| Formula | Symmetry | System | experiment | Theory | Remark | Theoretical bandgap [eV] |
|---|---|---|---|---|---|---|
| Li<sub>2</sub>RhScO<sub>4</sub> | P-3m1, No. 164 | at 5 GPa | - | GGA-PBEsol | - | 1.0 |
| O3-type sodium cobalt oxide | - | +3% uniaxial strain along [1-100], other dimensions held | - | HSE | - | 3.9 |
| Cu2CN2 | I4/mmm | -1.5% biaxial strain in the (100) plane | - | B3LYP | - | 2.1 |
| Mo<sub>2</sub>RhCoAl<sub>4</sub> | R-3m, No. 166 | at 12 GPa | - | LAK | - | 0.0 |
| WSTe | P6<sub>3</sub>mc, No. 186 | P3m1 order with 40% unlike pairs | - | HSE | - | 0.9 |
| skutterudite cobalt triantimonide | - | - | band gap = 0.23 eV (skutterudite) | PW91 | - | 0.2 |
| VPt<sub>2</sub>Si<sub>3</sub> | Pmc2<sub>1</sub>, No. 26 | - | - | r²SCAN | - | 0.0 |
| ordered Al<sub>0.5</sub>Ga<sub>0.5</sub>N | P3m1, No. 156 | - | - | SCAN | - | 3.3 |
| GaAlPSb | Pmm2, No. 25 | - | - | r2SCAN+D3(BJ) | - | 0.6 |
| ordered Ge<sub>0.5</sub>Si<sub>0.5</sub>O<sub>2</sub> | C222<sub>1</sub>, No. 20 | - | - | HSE06@PBE | - | 6.1 |
| tin(IV) oxide (SnO<sub>2</sub>) | P-3m1, No. 164 | - | SnO2 (P42/mnm): band gap = 3.6 eV (bulk) | PBE+D3(BJ) | doubtful | 1.8 |
| CdZnSeTe | R3m, No. 160 | +1.5% uniaxial strain along [1-100], other dimensions held | - | HSE06@PBE | - | 1.5 |
| 3R-MoSSe | R3m | - | MoSSe (Janus 1H monolayer, P3m1): optical gap = 1.75 eV (monolayer, 77 K, photoluminescence) | vdW-DF-C09 | - | 0.7 |
| Ru<sub>2</sub>PtNi | P4/mmm, No. 123 | - | - | r²SCAN | - | 0.0 |
| half-Heusler ErNiSb | - | -0.75% biaxial strain in the (001) plane | - | DFT-LDA | - | 0.0 |
| rock-salt ZnO | Fm-3m | - | ZnO (P63mc): band gap = 3.4 eV (0 K) | HSE06@PBE | - | 2.6 |
| α-quartz silicon(IV) oxide | P3<sub>2</sub>21, No. 154 | - | band gap = 9.0 eV (quartz, approximate) | GGA-PBEsol | - | 5.7 |
| LaYAl2O6 | R32 | +2% biaxial strain in the (0001) plane | - | GGA-PBEsol | - | 4.4 |
| BaCaYBiO<sub>6</sub> | F-43m, No. 216 | on the lattice of BaCaYSbO6 | - | HSE06@PBE | - | 4.4 |
| Bi<sub>2</sub>Sb<sub>2</sub>SeTe<sub>5</sub> | Cm, No. 8 | - | - | vdW-DF-C09 | doubtful: the gap is so narrow that the bands may be crossed or inverted | 0.1 |
| Be<sub>2</sub>Mn | P6<sub>3</sub>/mmc, No. 194 | -0.8% biaxial strain in the (0001) plane | - | GGA-PBE | - | 0.0 |
| ordered W<sub>0.25</sub>Mo<sub>0.75</sub>O<sub>3</sub> | Pm, No. 6 | +1.5% uniaxial strain along [100], other dimensions held | - | HSE06@PBE | - | 3.3 |
| ZnSnO2 | P4mm | at 4 GPa | - | GW (G0W0 from PBE) | - | 1.3 |
| thortveitite-type YDS | - | +1.5% uniaxial strain along [010], other dimensions held | - | PBE0@PBE | - | 7.3 |
| CuIn<sub>2</sub>Se<sub>3</sub>Br | P1, No. 1 | - | - | GGA-PBE | - | 0.6 |
| ordered Ge<sub>0.75</sub>Si<sub>0.25</sub>O<sub>2</sub> | C2/m, No. 12 | - | - | GW (G0W0 from PBE) | - | 4.7 |
| rock-salt AgCl | Fm-3m | - | band gap = 3.25 eV (indirect) | r²SCAN | - | 1.4 |
| PdCuAuSn | Pmm2, No. 25 | -2.4% biaxial strain in the (100) plane | - | GGA-PBEsol | - | 0.0 |
| BeZnO<sub>2</sub> | P3m1, No. 156 | +1.5% biaxial strain in the (0001) plane | - | PBE0@PBE | - | 4.7 |
| MgGe2ZrO5 | P3m1 | - | - | HSE06@PBE | - | 2.4 |
| cubic germanium(II) selenide | - | +3% biaxial strain in the (001) plane | unstrained GeSe (Pnma): band gap = 1.2 eV (optical) | AM05 | - | 0.0 |
| Li2SrTa2S7 | I4/mmm | - | - | HSE | - | 0.0 |